Calculated properties

Within r2SCAN+rVV10, α-MoO3 ((010) plane strained biaxially by +2.4%) is found to have a volume of 12.8 Å³ per atom. When unstrained MoO3 (Pnma) is measured, the volume is 12.69 Å³/atom (diffraction).

SnBr2 (Pnma, No. 62) (+3% [001] uniaxial strain) was studied in r2SCAN+rVV10, where its volume equals 31.5 Å³ per atom.

Within PBEsol, Li2ZnSiS4 (I-4, No. 82) is found to have a bulk modulus of 48 GPa.

Within HISS, FePt2Co (Pmmm, No. 47) (remark: doubtful: the cell isn't fully relaxed) is found to have a volume of 14.4 Å³ per atom.

Within WC, Rb3K2LiSb2 (R-3m, No. 166) (remark: doubtful: it includes the strain energy of another functional's geometry) is found to have a formation energy of -0.52 eV per atom.

Within PBEsol, an isolated sheet of As5P (+3% in-plane biaxial strain) (remark: doubtful) is found to have an electron affinity of 4.10 eV.

L12 Ni3Sn (+2.4% [001] uniaxial strain, lateral dimensions fixed) was studied in r²SCAN, where its mean Fermi velocity equals 1.498 10⁵ m/s, its energy relative to the unstrained cell equals 5.472 meV/atom and its uniaxial stress, positive in tension equals 6.055 GPa.

HgPb2Sn2Te5 (R3m) was studied in SevenNet-0 (machine-learned potential), where its volume equals 33.1 Å³ per atom.

Within r²SCAN, BaSrAu3 (Amm2, No. 38) (at a pressure of 4 GPa) is found to have a volume of 26.9 Å³ per atom.

HfRuSi (P-62m) was studied in HSE06 (remark: doubtful: it includes the strain energy of another functional's geometry), where its formation energy equals -1.09 eV per atom.

chalcopyrite CdGeAs2 (I-42d, No. 122) (at a pressure of 0.5 GPa) was studied in HSE12s, where its calculated smallest direct gap equals 0.610 eV. In experiments on CdGeAs2 (I-42d) at ambient pressure, the band gap is 0.53 eV.

C40 CrSi2 (P6222) (-1% uniaxial strain along [11-20]) was studied in PBEsol+DMFT, where its largest lasting moment of a d shell in the paramagnet equals 0.053 μB and its largest instantaneous moment of a d shell equals 1.798 μB.